r2SCAN+U run on AgMoO₂F₄ in C2/m finished: atomic volume = 15 A^3/atom
r2SCAN+D4 run on ICl in P2₁/c finished: atomic volume = 35 A^3/atom [measured: volume 35.72 Å³/atom (diffraction)]